Calculated properties

Task: estimate the DFT (r2SCAN) result for the (11-20) NiAl6 surface [R-3m, no. 166] (4.2 Å slab).
Answer: work function 4.36 eV

Q: What does DFT-PBEsol give for Ta3Nb4VC5N3 [Cm, no. 8]?
A: The energy of formation is -0.64 eV per atom.

Q: What does DFT-PBEsol give for ordered InAlSe1.5S1.5 [C2, no. 5]?
A: The mean electron mass is 0.09 electron masses.

Task: estimate the vdW-DF-cx result for a sheet of CuAl2S4 [R3m] (1 layer).
Answer: energy of formation -0.79 eV per atom

Task: estimate the MACE-MPA-0 (machine-learned potential) result for neutral antisite arsenic on the gallium sublattice (As_Ga) (site 3 of 3) in ordered Ga0.5Al0.5As [Cm, no. 8] (36 atoms per supercell, pure elements as reference).
Answer: defect formation energy 1.43 eV

Measurements on Mg0.5Zn0.5O (alloy, P63mc) find a band gap of 4.5 eV (film).
Q: What does HSE06@PBE give for the (11-20) ordered Mg0.5Zn0.5O surface [P3m1, no. 156] (6.5 Å slab)?
A: The calculated smallest direct gap is 3.996 eV.

Task: estimate the DFT-PBE result for AgAl [P-3m1, no. 164] (remark: doubtful).
Answer: density of states within about 0.2 eV of the Fermi level 0.320 states/eV per atom and mean Fermi velocity 7.095 10⁵ m/s

Task: estimate the DFT-PBEsol result for the (11-20) surface of Ti2CN [R-3m] (4.5 Å film).
Answer: work function 3.92 eV

Q: What does HSE06@PBE give for the (100) surface of ZrO2 [Pca21] (5.3 Å film)?
A: The ionization potential is 8.52 eV.

Task: estimate the PBE+D3(BJ) result for Rh substituting for Pt (next to 6 Se) in Pt3S2Se4 [P-3m1] (1 in 12).
Answer: substitution energy -0.40 eV

Q: What does DFT (r2SCAN) give for a sheet of VS2 [P-3m1] (1 layer)?
A: The work function is 5.55 eV.

Task: estimate the GFN1-xTB (tight binding) result for WMoS3Se [R3m] (under -1.5% of biaxial strain in the (0001) plane (on the ordered crystal's own axes)) (remark: doubtful: it relaxed to a cell whose proportions differ from the given one's by over 8%).
Answer: calculated widest gap near the Fermi level 1.112 eV and calculated gap between filled and empty levels 1.112 eV